According to rev-vdW-DF2, rhombohedral SnGeTe2 in R3m, No. 160 (remark: doubtful: the gap is so narrow that the bands may be crossed or inverted) has a calculated Eg of 0.11 eV. Measurements on NiCl2 (R-3m) find an ordered moment of 2.11 μB (for Ni). At the rVV10 level, NiCl2 in P63mc shows a directional harmonic mean hole mass ⟨1/mh*⟩⁻¹ of 1.249 mₑ and a maximum local spin moment of 1.488 Bohr magnetons.